Simulation summary

Mn2FeTaO6 (R3) | r2SCAN+U | volume 11.2 Å³ per atom
YNi4Sn2 (P42/mnm, No. 136) | r²SCAN | volume 16.2 Å³ per atom
LiMgPO4 (Cmcm) | r²SCAN | formation energy -2.76 eV per atom
GeH3(NCCCC) at a reaction temperature of 150 °C | B3LYP-D3(BJ) energies with OrbMol vibrations in transition-state theory and a hole-coating simulation | log10 of the slower surface's coated share -8.84
WOSe3 (C2/c, No. 15) | r2SCAN+rVV10 | density 5.79 g/cm³ | cohesive energy 4.49 eV/atom
NaAs4O6Cl (R3m, No. 160) | vdW-DF3-opt2 | formation energy -1.38 eV per atom
silicon containing 10^19.82 gallium atoms per cm³ and grown at 1200 °C | Our DFT code (r2SCAN) | log10 of the holes per cm³ 19.82 | log10 of the solubility per cm³ 20.51 | supersaturation -0.350 eV
Nb3V2Si3 (P63/mcm, No. 193) | r²SCAN | volume 14.7 Å³ per atom
(1 0 0)-oriented defect chalcopyrite zinc indium selenide surface | band alignment in G0W0 (on r2SCAN's bands) | ionisation energy by G0W0 at the most stable face 7.45 eV | electron affinity by G0W0 5.23 eV
Hf2IBr6 (P-1) | HSE | computed least direct gap 1.20 eV
Na3VO3S (R3c, No. 161) | HSE | computed least direct gap 4.37 eV
(0 0 1)-oriented SrRhGe surface (Pnma, No. 62) | r²SCAN | surface energy 0.50 J/m²
ZnSbO2Br (P4mm, No. 99) | r2SCAN+D4 | magnetic moment 0.00 μB per atom
chlorine on the (111) surface of silicon | HSE | ionisation potential 6.19 eV | electron affinity 5.06 eV
La3V2N6 (I4/mmm, No. 139) | r²SCAN | volume 13.8 Å³ per atom; vs observed: volume 14.01 Å³/atom (diffraction)
(1 1 0)-oriented ThRh surface (Pm-3m, No. 221) | r2SCAN+rVV10 | work function 3.04 eV
Zr3Cu10Sb2 (P4/mmm) | the learned potential PET-MAD, at its own relaxed structure and not DFT's | volume in a learned potential, at its own relaxed structure 15.44 Å³ per atom | formation energy in a learned potential, at its own relaxed structures -0.148 eV per atom | energy above rivals in a learned potential, at its own relaxed structures 143 meV per atom
SnSb2Te4 (R-3m, No. 166) | vdW-DF3-opt2 | volume 32.3 Å³ per atom; vs observed: volume 31.94 Å³/atom (diffraction)
strontium zincate (SrZnO2) (Pnma, No. 62), (0 1 1) facet | r2SCAN+rVV10 | surface energy 1.40 J/m²
K2CdGeO4 (I-4, No. 82) | r²SCAN | magnetic moment 0.00 μB per atom
MgV2B5 (R-3m, No. 166) | r²SCAN | volume 8.9 Å³ per atom
Sc2Rh3Bi (P4/mmm, No. 123) | r2SCAN+rVV10 | formation energy -0.69 eV per atom
Ru2B (P63/mmc, No. 194) | r²SCAN | formation energy -0.18 eV per atom
Y3PdAg2In3 (P-62m, No. 189) | BEEF-vdW | magnetic moment 0.00 μB per atom
10^19.25 cm⁻³ Al-doped 4H-SiC from growth at 1900 °C and anion share 1 | VASP (PBEsol) | log10 of the holes per cm³ 18.49 | acceptor level 0.160 eV | log10 of the solubility per cm³ 20.43 | supersaturation -0.931 eV
WOs2 (C2/m, No. 12) | r²SCAN | density 21.35 g/cm³ | cohesive energy 8.06 eV/atom | states at Fermi level 0.797 per eV per atom
SnSe:Li (N_Li = 10^19.41 cm⁻³, T_growth = 610 °C, anion share = 1) | HSE (33% exact exchange) defect energies in mass action | log10 of the holes per cm³ 19.67 | log10 of the compensating charge per cm³ 15.74 | log10 of the solubility per cm³ 19.51 | supersaturation -0.0243 eV
(1 0 3)-oriented LaIr2Al2 surface (P4/nmm, No. 129) | GGA-PBE | work function 3.92 eV
(11-21)-oriented LaPd3Ga2 surface (P6/mmm, No. 191) | r²SCAN | surface energy 1.15 J/m²
LaNiGe (P4/nmm, No. 129) | r2SCAN+rVV10 | magnetic moment 0.00 μB per atom
NaAc4AsTe4 (R-3m, No. 166) | r²SCAN | computed band gap 0.00 eV
Mg2GeSe4 (I-4, No. 82) | r2SCAN+rVV10 | magnetic moment 0.00 μB per atom